ordered Sn0.5Ge1.5O3 (space group R3), P = 1 GPa; HSE06; calculated direct gap E_g,dir: 4.335 eV
LuTiNO2 (space group I2_12_12_1), fixed LaTiNO2 cell; r²SCAN+D3(BJ); calculated direct gap E_g,dir: 1.932 eV
InGaAl2N4 (space group I-42m); GW (G0W0 from r²SCAN); calculated direct gap E_g,dir: 3.311 eV
Cs2TlVSe4 (space group I-42m), -0.75% axial strain in the [110] direction; r²SCANh; calculated direct gap E_g,dir: 2.522 eV; strain energy: 0.016 meV/atom; tension-positive uniaxial stress: -0.017 GPa
GeSb2S4 (space group R-3m), biaxially strained by -3% in the (0001) plane; HSE06; calculated direct gap E_g,dir: 0.755 eV
Ga3AlBN5 (space group R3m); HSE06; calculated direct gap E_g,dir: 3.818 eV
InGaY4N6 (space group Cm); evGW@r²SCAN; calculated direct gap E_g,dir: 2.072 eV
B2Al2PAs3 (space group Cm); r²SCAN+D3(BJ); calculated direct gap E_g,dir: 0.912 eV
Mg3Zn3SnO8 (space group C2/m), fixed Mg3Zn3GeO8 cell; optB88-vdW; calculated direct gap E_g,dir: 2.106 eV
Ca6SnO8 (space group Fm-3m), P = 3 GPa; r2SCAN; calculated direct gap E_g,dir: 3.941 eV
In2Al2PAs3 (space group R3m); HSE06; calculated direct gap E_g,dir: 1.271 eV
AlB5P5As (space group Pm), ε = +2% along [010], all other strain components zero; HISS; calculated direct gap E_g,dir: 1.175 eV; strain energy: 5.430 meV/atom; tension-positive uniaxial stress: 6.486 GPa
Ti3N2O3 (space group Cmcm); HSE06; calculated direct gap E_g,dir: 2.893 eV
BaSrAuAs (space group F-43m), fixed BaSrAuSb cell; HSE06; calculated direct gap E_g,dir: 1.342 eV
In3Al2P2As3 (space group R3m), +0.5% biaxial strain in the (0001) plane; B3LYP; calculated direct gap E_g,dir: 1.193 eV; strain energy: 0.561 meV/atom; average in-plane stress (tensile positive): 0.678 GPa
Mg5ZnO6 (space group P4/mmm), (001) plane strained biaxially by +3%, remaining dimensions unchanged; mBJ; calculated direct gap E_g,dir: 5.416 eV
cinnabar-type HgSe, biaxially strained by -1.5% in the (11-20) plane; DD-r²SCANH; calculated direct gap E_g,dir: 1.543 eV [observed: unstrained HgSe (F-43m): band gap 0.0 eV (zero-gap material)]
AlBNP (space group Pmc2_1), biaxially strained by +1% in the (001) plane; HSE06; calculated direct gap E_g,dir: 1.825 eV
Cs2Cd2BrCl5 (space group Cm), fixed Cs2Pb2BrCl5 cell; r²SCANh+SOC; calculated direct gap E_g,dir: 3.698 eV
CsSbO2 (space group C2/c); HSE06; calculated direct gap E_g,dir: 3.427 eV
PSCl (space group P3m1); HSEsol; calculated direct gap E_g,dir: 1.770 eV
CdZnSi2SbP3 (space group P1), P = 8 GPa; r²SCAN+SOC; calculated direct gap E_g,dir: 1.059 eV
PbHfO3 (space group R3m); rMS-RPBEl; calculated direct gap E_g,dir: 3.202 eV [observed: PbHfO3 (perovskite, Pbam): band gap 3.4 eV (optical measurement)]
ZnAl2O4 (space group Cmcm); HISS; calculated direct gap E_g,dir: 7.158 eV; reciprocal of the direction-averaged inverse hole effective mass: 1.282 m_e